DFT results

Within rev-vdW-DF2, monoclinic zirconium(IV) oxide in No. 14 is found to have a V/N of 11.8 Å3/atom. Experiment gives it a volume of 11.73 Å³/atom (298 K, diffraction).
β′-molybdic anhydride was studied in rev-vdW-DF2, where its V/N equals 13.2 Å3/atom. As measured, it has a volume of 13.34 Å³/atom (diffraction).
delta-molybdenum mononitride in No. 186 was studied in rev-vdW-DF2, where its V/N equals 10.0 Å3/atom. Experiment gives MoN (P63mc) a volume of 10.01 Å³/atom (diffraction).
CrB-type AlZr in No. 63 was studied in rev-vdW-DF2, where its V/N equals 19.5 Å3/atom.
Within rev-vdW-DF2, scandium(III) fluoride (ScF₃) in No. 167 (remark: has imaginary modes) is found to have a V/N of 15.5 Å3/atom. In experiments on ScF3 (Pm-3m), the volume is 16.15 Å³/atom (300 K, diffraction).
MnP-type nickel monosilicide in No. 62 was studied in rev-vdW-DF2, where its V/N equals 12.1 Å3/atom. As measured, it has a volume of 12.15 Å³/atom (diffraction).
orthorhombic ruthenium diboride was studied in rev-vdW-DF2 (remark: has imaginary modes), where its V/N equals 9.0 Å3/atom. When RuB2 (Pmmn) is measured, the volume is 8.97 Å³/atom (diffraction).
scandium(III) iodide (ScI₃) in No. 148 was studied in rev-vdW-DF2, where its V/N equals 38.1 Å3/atom.
Within rev-vdW-DF2, rhodium bromide (RhBr₃) in No. 12 (remark: has imaginary modes) is found to have a V/N of 26.4 Å3/atom.
Within rev-vdW-DF2, zirconium diphosphide (ZrP₂) in No. 62 is found to have a V/N of 16.8 Å3/atom. Experimentally, ZrP2 (Pnma) has a volume of 16.69 Å³/atom (diffraction).
Within rev-vdW-DF2, Nb3Cl8 in P-3m1 (remark: open d shells are described poorly without a U) is found to have a V/N of 22.1 Å3/atom.
B₂Pd₅ in No. 15 was studied in rev-vdW-DF2, where its V/N equals 12.5 Å3/atom. When it is measured, the volume is 12.26 Å³/atom (diffraction).
α-titanium in No. 194 was studied in rev-vdW-DF2, where its V/N equals 17.0 Å3/atom. Measurements on it find a volume of 17.64 Å³/atom (diffraction).
O1-cobalt(IV) oxide was studied in rev-vdW-DF2 (remark: has imaginary modes; open d shells are described poorly without a U), where its V/N equals 9.7 Å3/atom. Measurements on CoO2 (Cm) find a volume of 10.12 Å³/atom (diffraction).
AlB2-type vanadium diboride in No. 191 was studied in rev-vdW-DF2, where its V/N equals 7.8 Å3/atom. Experiment gives VB2 (P6/mmm) a volume of 7.93 Å³/atom (295 K, diffraction).
CoF2 in P42/mnm was studied in rev-vdW-DF2 (remark: open d shells are described poorly without a U), where its V/N equals 11.7 Å3/atom. In experiments on it, the volume is 11.69 Å³/atom (diffraction).